Calculations on NaZr₂PTe₂ (R-3m, #166) (cell parameters taken from NaZr₂AsTe₂) with BEEF-vdW yield a density of states within about 0.2 eV of the Fermi level of 0.314 states/eV per atom.
With GAM, we obtain for ZrTe (P-6m2, #187) (remark: without LO-TO splitting) a highest zone-center phonon frequency of 204 cm⁻¹.
With B1WC, we obtain for stannite Ag₂CdSnSe₄ (biaxial ε_∥ = +4.5%, (110) plane) a volume of 28.3 Å³ per atom.
With SG4, we obtain for ordered ScAl₀.₂₅Ga₀.₇₅ (Cm, #8) a density of states within about 0.2 eV of the Fermi level of 0.984 states/eV per atom.
With HSE06 hybrid DFT, we obtain for SrCd₂Sn₂ (I4/mmm, #139) a calculated band gap of 0.00 eV.
With r2SCAN meta-GGA, we obtain for ordered Mg₀.₅Hg₀.₅S (R-3m, #166) (biaxial ε_∥ = +0.5%, (0001) plane) a strain normal to the (0001) plane of -0.150 %.
Calculations on ZrSe₃ (P2₁/m, #11) (biaxial ε_∥ = +1.5%, (001) plane) with r²SCAN+D3(BJ) yield a volume of 24.5 Å³ per atom. In the lab, unstrained ZrSe3 (P21/m) shows a volume of 23.89 Å³/atom (diffraction).
With GLLB-SC, we obtain for Tl₃TeBr (C2/m, #12) (biaxial ε_∥ = +3%, (100) plane) a calculated band gap of 1.31 eV.